DFT results

Within RPBE, CoPd₂Ni(110) (space group No. 25) (6.4 Å film) is found to have an electron work function of 4.84 eV.
Within revPBE, CsCl-type NiAl(110) (8.2 Å film) is found to have an electron work function of 4.49 eV. Measurements on it find a work function of 4.8 eV (single crystal, (110) face).